Q: What does HSE06 give for CaSmAlO4 [I4mm] (remark: 4f levels left out)?
A: The calculated least direct gap is 5.37 eV and the calculated band gap with spin-orbit coupling is 4.82 eV.

Q: What does r2SCAN give for the (001) Ga5 Pb1 surface [Cmmm, No. 65]?
A: The work function is 4.12 eV.

Task: estimate the r2SCAN result for O56 Ti1 V16 Zr7 [R-3, No. 148].
Answer: density 2.89 g/cm³, energy above competing phases 1 meV/atom and cohesive energy 6.35 eV/atom

Task: estimate the r2SCAN result for a dilute B solute in zeta-Mn2N [Pbcn].
Answer: heat of solution of B on N's site 0.23 eV, heat of solution of B on N's site at saturation 1.58 eV and change of volume by one atom of B on N's site 0.4 Å³

Q: What does r2SCAN+rVV10 give for Bi1 F4 Li1 [I4₁/a, No. 88]?
A: The formation energy is -2.84 eV/atom.

Q: What does r2SCAN give for the (130) Ge1 Zr3 surface [P4₂/n, No. 86]?
A: The work function is 3.30 eV.

Q: What does r2SCAN+rVV10 give for B1 Mn2 W1 [Cmcm, No. 63]?
A: The net magnetic moment is 0.00 μB/atom.

Task: estimate the r2SCAN+rVV10 result for La3Zn3Ga2 [Cmcm].
Answer: net magnetic moment 0.00 μB/atom

Task: estimate the r2SCAN+rVV10 result for the (001) Se1 Y2 surface [Cmcm, No. 63].
Answer: surface energy 0.88 J/m2

Task: estimate the r2SCAN result for Sc8CoZn2 [C2/m].
Answer: shear modulus 34 GPa and Young's modulus 87 GPa

Experimentally, GaN (F-43m) has a band gap of 3.23 eV (zincblende, direct, modulated photoreflectance), a band gap of 3.3 eV (cubic) and a density of 6.08 g/cm³ (zincblende).
Task: estimate the HSE06 result for zinc-blende GaN [F-43m, No. 216].
Answer: calculated least direct gap 3.00 eV, calculated band gap with spin-orbit coupling 3.00 eV, density 6.11 g/cm³ and energy above competing phases 10 meV/atom

Task: estimate the r2SCAN+U result for C2 Fe1 Mg1 O6 [R-3, No. 148].
Answer: formation energy -1.96 eV/atom

Task: estimate the r2SCAN result for the (11-1) surface of ScZr5N4 [C2/m].
Answer: work function 2.94 eV

Q: What does r2SCANh give for Ag8 Be1 Cd3 Ga8 S32 Zn12 [P1, No. 1]?
A: The formation energy is -0.83 eV/atom.

Q: What does r2SCAN+U give for Dy2 Fe1 O7 Sb1 [Imma, No. 74]?
A: The shear modulus is 105 GPa and the Young's modulus is 266 GPa.

As measured, Sr2Si (Pnma) has a volume of 33.35 Å³/atom (diffraction).
Task: estimate the r2SCAN result for cubic Sr2Si [Fm-3m].
Answer: volume 37.0 Å³/atom

Q: What does the study of doping limits (r2SCAN+rVV10, against HSE06's band edges) give for ordered Mg₀.₂₅Hg₀.₇₅Se [P-43m, No. 215]?
A: The n-type doping limit below the conduction-band bottom is -0.57 eV, the p-type doping limit above the valence-band top is 0.07 eV and the higher doping limit is 0.07 eV.

As measured, Ag2CdGeS4 (Pna21) has a band gap of 2.32 eV (UV/vis/NIR diffuse reflectance).
Task: estimate the an optimally tuned hybrid with spin-orbit coupling result for wurtz-stannite Ag₂CdGeS₄.
Answer: calculated band gap 2.08 eV

Task: estimate the r2SCAN result for Er3 Ir2 Li1 [P4/mmm, No. 123].
Answer: formation energy -0.70 eV/atom

Task: estimate the r2SCAN+rVV10 result for B1 Ni6 Sn2 [Fm-3m, No. 225].
Answer: volume 11.8 Å³/atom

Task: estimate the the study of doping limits (r2SCAN+rVV10, against HSE06's band edges) result for Ge2 Li1 N3 [Cmc2₁, No. 36].
Answer: n-type doping limit below the conduction-band bottom 0.51 eV and p-type doping limit above the valence-band top 1.54 eV

Task: estimate the r2SCAN result for Rh7 Ti1 [Fm-3m, No. 225].
Answer: volume 13.8 Å³/atom

Q: What does r2SCAN give for Ti6ON [P-31c]?
A: The volume is 13.6 Å³/atom.

Task: estimate the r2SCAN result for Lu11Y12ZrO26(O2)11 [P1].
Answer: formation energy -3.21 eV/atom